DFT results

* Sn2Si3C2Ge3 (11-20) (R3m, rhombohedral), t_film = 3.7 Å: LDA ionization energy 4.61 eV
* LuOs2Si2 (100) (I4/mmm, tetragonal), t_film = 6.2 Å: PBE D(E) averaged from about 0.2 eV below to about 0.2 eV above E_F 0.765 states/eV per atom
* Al3PAs2 (C222), neutral As vacancy (site 2 of 3), 24-atom cell, from the pure elements: MACE-MPA-0 (machine-learned potential) E_f 3.50 eV
* GeSi2N4 (P21/m), (010) surface, 4.4 Å film: PBEsol CBM depth below vacuum 5.31 eV
* GeSiCSn (11-20) (P3m1, trigonal), t_film = 7.4 Å: rev-vdW-DF2 ionization energy 4.72 eV
* Ni3In2Bi2 (C2/m, monoclinic): SevenNet-l3i5 (machine-learned potential) (remark: without LO-TO splitting) highest Γ-point phonon frequency 195 cm^-1
* SnGeBi4Te8 (C2/m, monoclinic): rVV10 electron effective mass m* 0.12 m_e
* Hf3Ge2 (P4/mbm, tetragonal), neutral point defect V_Hf (4-fold site), supercell size: 30 atoms: PBEsol average outward displacement of the defect's nearest neighbors -0.033 angstrom, maximum host-atom displacement Δr_max 0.179 angstrom
* CoCuAl2 (100) (Pmn21, orthorhombic), t_film = 8.2 Å: MACE-MPA-0 (machine-learned potential) surface formation energy 1.38 J/m2
* Hg2Zn3S5, (11-20) slab, ≈8-Å-thick layer with the outermost S substituted by Te, indices in the ordered crystal's lattice basis: PBEsol CBM depth below vacuum 4.02 eV
* NaLiNb2O6 (R3, rhombohedral): PBEsol volume 11.4 Å3/atom
* SnGe2Te3 (010) (Cm, monoclinic), t_film = 4.3 Å: PBE surface formation energy 0.16 J/m2
* GeSi2C2Sn (I-4m2, tetragonal), neutral point defect V_Sn, supercell size: 30 atoms: PBEsol D(E) averaged from about 0.4 eV below to about 0.4 eV above E_F 0.218 states/eV per atom
* Mo4SeS3Te4, ultrathin sheet: PBEsol average in-plane Young's modulus Y_2D 107.6 N/m
* Mo2SeTe3 (P3m1, trigonal), neutral point defect V_Te (site 2 of 3), supercell size: 24 atoms: r2SCAN+rVV10 (remark: doubtful) net μ_spin per cell 0.125 μ_B, maximum spin magnetic moment on a single atom 0.048 μ_B
* FeTi2S4 (001) (C2/m, monoclinic), t_film = 5.1 Å: AM05 (remark: doubtful: it includes the strain energy of another functional's geometry) surface formation energy 1.58 J/m2
* fluorite-type CoSi2 (111), t_film = 15.3 Å: r2SCAN E_vac − E_F 5.25 eV [experiment: CoSi2 (Fm-3m): work function = 4.77 eV (photoemission in ultrahigh vacuum)]
* Na4Br3Cl (Pm-3m, cubic): PBE volume 26.4 Å3/atom
* FeCo2 (I4/mmm), (001) surface, 10.6 Å film: PBEsol D(E) averaged from about 0.2 eV below to about 0.2 eV above E_F 1.285 states/eV per atom, electron spin polarization in an energy window around E_F -70.57 %, maximum spin magnetic moment on a single atom 2.508 μ_B
* SnWO4 (I41md, tetragonal): r2SCAN D(E) averaged from about 0.4 eV below to about 0.4 eV above E_F 0.503 states/eV per atom, highest Γ-point phonon frequency of the simulation cell 697.1 cm^-1
* Ta2TiC3 (C2/m, monoclinic), point defect N_C (next to 6 Ta), -0.75% biaxial strain in the (11-20) plane (cubic {110}), 1 in 12 substituted: SevenNet-l3i5 (machine-learned potential) energy of substitution -0.74 eV
* CdB2HfO6 (R-3, rhombohedral), point defect Bi_Cd, on 1 of 4 sublattice sites: PBE computed widest band gap in the vicinity of the Fermi level 3.732 eV, computed ε(lowest unoccupied) − ε(highest occupied) 0.000 eV
* lautite (CuAsS), neutral point defect V_S, supercell size: 24 atoms: optB88-vdW D(E) averaged from about 0.4 eV below to about 0.4 eV above E_F 0.083 states/eV per atom
* In2Ga3AlSb6 (Cm, monoclinic): r2SCAN+D4 (remark: doubtful: the gap is so narrow that the bands may be inverted) electron effective mass m* 0.05 m_e